DFT results

Q: What does DFT-PBE give for Hg replacing In (Hg_{In}) (next to 3 As and 1 P) in In5P2As3 in Cm, #8 (site fraction 1/15)?
A: The calculated HOMO-LUMO gap is 0.000 eV.

Q: What does DFT (LDA) give for a slab cut parallel to the (100) plane of WNb (slab thickness of about 10 Å)?
A: The lattice parameter a is 4.493 Å, the b-axis length is 4.517 Å, the mean nearest-neighbour distance is 2.670 Å and the geometric thickness (center to center of the outermost atoms) is 7.865 Å.

Task: estimate the DFT-PBEsol result for Pt replacing Ni (Pt_{Ni}) in ZrNi2 in Fd-3m, #227 (site fraction 1/16).
Answer: DOS near EF (about ±0.4 eV) 1.016 states/eV per atom

Task: estimate the vdW-DF2 result for the (110) face of diamond (carbon) (3.8 Å film with H-terminated surfaces).
Answer: ionization potential 4.49 eV

Q: What does DFT-PBE give for neutral H at an interstitial site (H_{i}) in TaNbO5 in Pmm2, #25 (28-site supercell)?
A: The net spin magnetic moment per cell is 1 μB and the max. atomic spin moment ms is 0.364 μB.

Q: What does DFT (LDA) give for TiNbMo2 in Imm2, #44?
A: The DOS near EF (about ±0.2 eV) is 0.812 states/eV per atom and the Fermi-surface average of vF is 4.559 10⁵ m/s.

Q: What does rev-vdW-DF2 give for a neutral Te vacancy (V_{Te}) (next to 3 Nb) in NbMoTe4 in P-6m2, #187 (24-site supercell)?
A: The DOS near EF (about ±0.4 eV) is 0.286 states/eV per atom.

Task: estimate the DFT (r2SCAN) result for chalcostibite copper antimony disulfide in Pnma, #62.
Answer: calculated minimum direct band gap 0.987 eV
As measured, CuSbS2 (Pnma) has a smallest direct gap of 1.45 eV (powder, diffuse reflectance).

Task: estimate the PET-OMat-S (machine-learned potential) result for a neutral Li vacancy in LiOH in P4/nmm (48-atom cell, from the pure elements) (remark: doubtful: it includes the strain energy of another functional's geometry).
Answer: formation energy 3.33 eV

Task: estimate the DFT-PBEsol result for neutral B at an interstitial site (B_{i}) in ThIr2Si2 in P4/nmm, #129 (pure-element reservoirs, 30-atom supercell).
Answer: formation energy 1.48 eV

Task: estimate the BLYP result for neutral In on the Al site (In_{Al}) in InAlN2 in P3m1, #156 (pure-element reservoirs, 36-atom supercell) (remark: doubtful: it includes the strain energy of another functional's geometry).
Answer: formation energy 3.76 eV

Task: estimate the PBE+D3(BJ) result for the (010) face of GaAlSb2 in Pmc21, #26 (slab thickness = 15.2 Å).
Answer: ionization potential 4.49 eV

Task: estimate the PET-OMat-S (machine-learned potential) result for the (001) face of Ag2Ni3Sn2 in C2/m, #12 (slab thickness = 15.2 Å).
Answer: specific surface energy 1.01 J m-2

Task: estimate the DFT-PBE result for the (100) face of CdHgTe2 in Pmn21, #31 (slab thickness = 9.2 Å).
Answer: electron affinity χ 3.95 eV

Task: estimate the DFT-PBEsol result for the (100) face of Ga2AlAs2Sb in Pmn21, #31 (slab thickness = 6.2 Å) (remark: doubtful: the gap is so narrow that the bands may be crossed or inverted).
Answer: calculated minimum direct band gap 0.552 eV

Q: What does PBE+D3(BJ) give for AlIn2GaAs2Sb2 in Pmm2, #25 (remark: doubtful: it includes the strain energy of another functional's geometry)?
A: The E_f is -0.13 eV per atom.

Q: What does DFT (r2SCAN) give for NbMo2CN2 in P3m1, #156 (remark: doubtful: it includes the strain energy of another functional's geometry)?
A: The E_f is -0.60 eV per atom.

Task: estimate the DFT-PBE result for the (11-20) face of AgBiS2 (silver bismuth sulfide) in R-3m, #166 (slab thickness = 8.0 Å) (remark: doubtful: it includes the strain energy of another functional's geometry).
Answer: specific surface energy 0.31 J m-2

Task: estimate the DFT-PBE result for TiNiSi2 in Pmn21, #31.
Answer: lattice parameter a 3.807 Å, b-axis length 5.523 Å, unit cell dimension c 4.986 Å, mass density 5.154 g/cm³, mean nearest-neighbour distance 2.423 Å and shortest nearest-neighbor distance 2.368 Å

Task: estimate the DFT-PBEsol result for the (11-20) face of Sn2GeSi in R3m, #160 (6.4 Å film with H-terminated surfaces).
Answer: electron affinity χ 3.68 eV

Task: estimate the r2SCAN+rVV10 result for a (100) film of Pt2GeSi (about 10 Å thick ({110} on the underlying tetragonal axes)).
Answer: DOS near EF (about ±0.2 eV) 0.174 states/eV per atom

Q: What does DFT (r2SCAN) give for the (110) face of SrCaPCl in P4/mmm, #123 (slab thickness = 12.1 Å)?
A: The specific surface energy is 0.33 J m-2.

Task: estimate the DFT-PBE result for the (110) face of IrCuAl2 in Cmme, #67 (slab thickness = 8.7 Å).
Answer: DOS near EF (about ±0.2 eV) 0.388 states/eV per atom

Q: What does rev-vdW-DF2 give for BN in Fmm2?
A: The frequency of the lowest Γ-point optical mode (negative values denote imaginary frequencies) is 743.2 cm^-1.